Calculated properties

crystal; symmetry; case; method; remark; result; lab value
tetragonal CsPbBr3; I4/mcm, no. 140; (110) biaxial strain, ε = -0.8%; revM06; -; computed band-gap energy 4.08 eV; -
Mg2CdSc6In3; C2/m; +2.4% biaxial strain in the (100) plane, other dimensions held; r2SCAN meta-GGA; without LO-TO splitting; highest-frequency Γ mode without LO–TO splitting 275 cm^-1; -
GaAlAsSb; R3m; -2% biaxial strain in the (0001) plane; r2SCAN meta-GGA; -; "total energy per atom referenced to zero strain 9.182 meV/atom; average of the two in-plane principal stresses (tension taken as positive) -2.847 GPa"; -
monoclinic ordered MgSb1.5As0.5; C2, no. 5; -; optB86b-vdW; -; formation energy -0.21 eV/atom; -
TiNbGaAl; Pmmm; -1% biaxial strain in the (100) plane; vdW-DF3-opt2; -; mean atomic volume 15.8 Å^3/atom; -
trigonal RbNaTeCl6; P312, no. 149; [1-100] axis strained uniaxially by -1.2%; r²SCAN+D3(BJ); without LO-TO splitting; highest-frequency Γ mode without LO–TO splitting 282 cm^-1; -
zircon ScVO4; -; -; r2SCAN meta-GGA; -; mean atomic volume 11.8 Å^3/atom; volume 11.72 Å³/atom (diffraction)
monoclinic ScNbO4; C2/m, no. 12; (001) biaxial strain, ε = +1.6%; MACE-MPA-0 (machine-learned potential); -; mean atomic volume 14.5 Å^3/atom; -
trigonal HfWTiN3; P-3m1, no. 164; -; PET-OMAD-S (machine-learned potential); -; "Hill-averaged shear modulus GH 107.3 GPa; modulus of elasticity (Hill average) 287.0 GPa; elastic stiffness constant C11 414.2 GPa; elastic stiffness constant C12 191.6 GPa; elastic stiffness constant C13 263.8 GPa; elastic stiffness constant C33 370.7 GPa"; -
NbAgCo4; F-43m; on the lattice of NbAgCu4; r2SCAN meta-GGA; -; magnetic moment per atom 0.99 μB/atom; -
In3GaAl2N6; P3m1; +1.2% biaxial strain in the (0001) plane; HSE06 hybrid DFT; -; computed band-gap energy 1.65 eV; -
spinel Mg2GeO4; -; (001) biaxial strain, ε = -1%; DFT-LDA; -; mean atomic volume 9.7 Å^3/atom; unstrained Mg2GeO4 (Fd-3m): volume 10.01 Å³/atom (diffraction)
orthorhombic Nb2MoO8; Cmm2, no. 35; -; DFT (PBEsol); -; mean atomic volume 13.9 Å^3/atom; -
orthorhombic B3AlP3As; Amm2, no. 38; pressurized to 1.5 GPa; AM05; -; computed band-gap energy 0.00 eV; -
triclinic Ba2Se3; P-1, no. 2; -; HSE06 hybrid DFT; -; computed band-gap energy 2.08 eV; -
fluorite-type SrCl2; -; -; DFT-LDA; -; mean atomic volume 26.5 Å^3/atom; volume 28.30 Å³/atom (diffraction)